Q: What does HSE06 hybrid DFT give for ordered Ga₀.₅Al₀.₅Sb (#122)?
A: The calculated minimum direct band gap is 1.57 eV.

Task: estimate the HSE06 hybrid DFT result for Ti₃SnO₈ (#3).
Answer: calculated minimum direct band gap 4.22 eV, density ρ 5.12 g/cm3 and decomposition energy ΔEd (compound minus competing phases) 40 meV per atom

Task: estimate the HSE06 hybrid DFT result for Dy₂CO (#166) (remark: 4f levels left out).
Answer: calculated minimum direct band gap 0.39 eV

In the lab, MgGeN2 (Pna21) shows a band gap of 4.28 eV (film, optical transmittance).
Task: estimate the HSE06 hybrid DFT result for orthorhombic MgGeN₂.
Answer: calculated minimum direct band gap 4.14 eV

Task: estimate the HSE06 hybrid DFT result for Cu2HgIn2S5 (Cm).
Answer: calculated minimum direct band gap 0.80 eV, bandgap calculated with spin–orbit coupling (SOC) 0.79 eV, density ρ 5.32 g/cm3 and decomposition energy ΔEd (compound minus competing phases) 10 meV per atom

Task: estimate the HSE06 hybrid DFT result for AgMg2InSe4 (Cm).
Answer: calculated minimum direct band gap 1.14 eV, bandgap calculated with spin–orbit coupling (SOC) 1.12 eV, density ρ 4.47 g/cm3 and decomposition energy ΔEd (compound minus competing phases) 26 meV per atom

Q: What does HSE06 hybrid DFT give for ZnSb₂F₈ (#12)?
A: The calculated minimum direct band gap is 5.84 eV.

Task: estimate the HSEsol result for Ge3Te4 (Pna21).
Answer: calculated minimum direct band gap 0.69 eV, density ρ 5.72 g/cm3 and decomposition energy ΔEd (compound minus competing phases) 60 meV per atom

Q: What does HSE06 hybrid DFT give for Ga₂TeS₂ (#109)?
A: The calculated minimum direct band gap is 3.14 eV.

Q: What does HSE06 hybrid DFT give for CuGa₃As₂Te₂ (#115)?
A: The calculated minimum direct band gap is 0.86 eV.

Task: estimate the HSE06 hybrid DFT result for CaBr₄ (#2).
Answer: calculated minimum direct band gap 3.02 eV

Q: What does HSE06 hybrid DFT give for ordered Hg₀.₅Cd₀.₅Te (#115)?
A: The calculated minimum direct band gap is 0.72 eV.

Task: estimate the HSE06 hybrid DFT result for Ba5Bi3O (Fmmm).
Answer: calculated minimum direct band gap 0.73 eV, density ρ 6.26 g/cm3 and decomposition energy ΔEd (compound minus competing phases) -2 meV per atom

Task: estimate the HSE06 hybrid DFT result for Ca₂GaPN₄ (#31).
Answer: calculated minimum direct band gap 2.66 eV, density ρ 3.74 g/cm3 and decomposition energy ΔEd (compound minus competing phases) 196 meV per atom

Task: estimate the HSE06 hybrid DFT result for In₃AsP₂ (#44).
Answer: calculated minimum direct band gap 1.04 eV

Q: What does HSE06 hybrid DFT give for SrGa₂O₄ (#173)?
A: The calculated minimum direct band gap is 4.80 eV.

Experiment gives PbMoO4 (I41/a) a density of 6.9 g/cm³ (scheelite type, single crystal).
Q: What does r2SCANh give for wulfenite (PbMoO₄)?
A: The calculated minimum direct band gap is 3.87 eV, the bandgap calculated with spin–orbit coupling (SOC) is 3.57 eV, the density ρ is 6.82 g/cm3 and the decomposition energy ΔEd (compound minus competing phases) is -86 meV per atom.

Task: estimate the HSEsol result for Na2CuAs (Cmcm).
Answer: calculated minimum direct band gap 1.33 eV, bandgap calculated with spin–orbit coupling (SOC) 1.22 eV, density ρ 3.72 g/cm3 and decomposition energy ΔEd (compound minus competing phases) -33 meV per atom

Q: What does PBE0 give for Li2ZrTeO6 (R3)?
A: The calculated minimum direct band gap is 6.10 eV, the density ρ is 5.12 g/cm3 and the decomposition energy ΔEd (compound minus competing phases) is 0 meV per atom.

Task: estimate the HSE06 hybrid DFT result for Sr14Nb6O29 (P1).
Answer: calculated minimum direct band gap 5.14 eV, bandgap calculated with spin–orbit coupling (SOC) 5.07 eV, density ρ 4.88 g/cm3 and decomposition energy ΔEd (compound minus competing phases) 41 meV per atom

Q: What does HSE06 hybrid DFT give for Ca3PbSe4 (Pmmm)?
A: The calculated minimum direct band gap is 2.57 eV.

Measurements on Bi2Te2S (R-3m) find a band gap of 0.22 eV (polycrystal, from the Seebeck coefficient against temperature).
Task: estimate the HSE06 hybrid DFT result for tetradymite (Bi₂Te₂S) (#166).
Answer: calculated minimum direct band gap 0.78 eV

Q: What does HSE06 hybrid DFT give for CaNb₄O₁₀ (#1)?
A: The calculated minimum direct band gap is 1.00 eV.

Q: What does HSE06 hybrid DFT give for RbK₂Ag₃As₂ (#166)?
A: The calculated minimum direct band gap is 1.62 eV.